Computed values

We ran HSE06 on In3Al2SbTe6 in C2/m and found that its volume is 30.1 Å^3/atom.
When ordered AlP0.6Sb0.4 in I-4m2 is calculated with PBEsol, the volume is 23.7 Å^3/atom.
When TiMnRhGe in F-43m (biaxially strained by +0.8% in the (001) plane) is calculated with MACE-MPA-0 (machine-learned potential), the volume is 13.8 Å^3/atom.
We ran PET-OMAD-S (machine-learned potential) on delta′-niobium nitride in P6_3/mmc (under 10 GPa) and found that its volume is 10.1 Å^3/atom. Experimentally, NbN (P63/mmc) at ambient pressure has a volume of 10.55 Å³/atom (diffraction).
When NaCaLaH6 in P3 is calculated with r2SCAN, the volume is 12.7 Å^3/atom.
When Al3N2As in I-4m2 is calculated with r2SCAN, the volume is 13.7 Å^3/atom.
We ran r2SCAN on monoclinic HfO2 in P21/c (at 2 GPa) and found that its volume is 11.4 Å^3/atom. As measured, HfO2 (P21/c) at ambient pressure has a volume of 11.53 Å³/atom (diffraction).
We ran LDA on BaMg3La2 in P4/mmm (under uniaxial strain of -1.5% in the [110] direction) and found that its volume is 31.1 Å^3/atom.
When TaGe2 (tantalum digermanide) in I4/mmm is calculated with PET-OMat-S (machine-learned potential), the volume is 16.5 Å^3/atom. As measured, TaGe2 (P6222) has a volume of 15.79 Å³/atom (diffraction).
When ZrSi5C4Ge2 in P3m1 is calculated with r2SCAN, the volume is 14.2 Å^3/atom.
We ran PBEsol on Mg2BN2I in C2/c and found that its volume is 16.2 Å^3/atom.
We ran PBEsol on V3Zn6Al2Ga in C2/m (under 8 GPa) and found that its volume is 12.8 Å^3/atom.
When Cd3BiI3 in Pm is calculated with HSE12s, the volume is 44.2 Å^3/atom.
When LaPt4Al3 in R-3m is calculated with r2SCAN, the volume is 17.7 Å^3/atom.
We ran HSE06 on LiSrRhF6 in P312 and found that its volume is 14.0 Å^3/atom.
We ran SevenNet-0 (machine-learned potential) on MgPdZn2 in P4/mmm and found that its volume is 15.4 Å^3/atom.
When BaLaAuS3 in Cmcm is calculated with PBEsol, the volume is 24.9 Å^3/atom.
We ran r²SCAN+D3(BJ) on SbSBr in C2/m (at 8 GPa) and found that its volume is 22.5 Å^3/atom. Experimentally, SbSBr (Pnma) at ambient pressure has a volume of 26.01 Å³/atom (diffraction).
When ScSb2Se2S2Br in C2/m is calculated with PBEsol, the volume is 24.2 Å^3/atom.
We ran rSCAN on CuAu-type copper indium diselenide (biaxially strained by -1.5% in the (001) plane) and found that its volume is 24.3 Å^3/atom. In the lab, unstrained CuInSe2 (I-42d) shows a volume of 24.30 Å³/atom (293 K, diffraction).
We ran LDA on Cd3Zn2SeTe4 in I-4m2 and found that its volume is 29.0 Å^3/atom.
We ran SCAN+rVV10 on InAsO4 (indium arsenate) in I4_1/a and found that its volume is 10.8 Å^3/atom.
We ran HSE12 on Ti4GaC2Se in P-6m2 and found that its volume is 13.3 Å^3/atom.
We ran PET-MAD-S 1.6 (machine-learned potential) on B4P3Sb in Amm2 and found that its volume is 13.1 Å^3/atom.